Simulation summary

According to HSE06 hybrid DFT, Sb16S3F42 (P1) has a calculated least direct gap of 4.06 eV and a calculated band gap with spin-orbit coupling of 3.94 eV. According to r2SCAN meta-GGA, W4Zr3Hf3N6S8Cl4F2 (No. 143) has a calculated least direct gap of 1.54 eV. At the HSE06 hybrid DFT level, Li2CdSiSe4 (Pmn21) shows a calculated least direct gap of 3.04 eV and a calculated band gap with spin-orbit coupling of 2.95 eV. At the HSE06 hybrid DFT level, ordered Cd0.8Zn0.2Se (No. 160) shows a calculated least direct gap of 1.57 eV and a calculated band gap with spin-orbit coupling of 1.43 eV. According to HSE06 hybrid DFT, TaZn2N3 (No. 36) has a calculated least direct gap of 3.67 eV, a calculated band gap with spin-orbit coupling of 3.58 eV, a density of 7.71 g/cm³ and an energy above competing phases of -66 meV/atom. Measurements on TaZn2N3 (alloy, P63mc) find a band gap of 2.4 eV (film, UV-Vis absorption). According to HSE06 hybrid DFT, Ti4BaO9 (No. 59) has a calculated least direct gap of 4.74 eV, a calculated band gap with spin-orbit coupling of 4.49 eV, a density of 4.53 g/cm³ and an energy above competing phases of 8 meV/atom. Measurements on Ti4BaO9 (Pmmn) find a band gap of 3.7 eV and a density of 4.6 g/cm³ (given as specific gravity). According to r2SCAN meta-GGA, AlLiC (No. 216) has a calculated least direct gap of 3.86 eV. According to HSE06 hybrid DFT, ordered AlSb0.5As0.5 (No. 160) has a calculated least direct gap of 1.19 eV and a calculated band gap with spin-orbit coupling of 0.97 eV.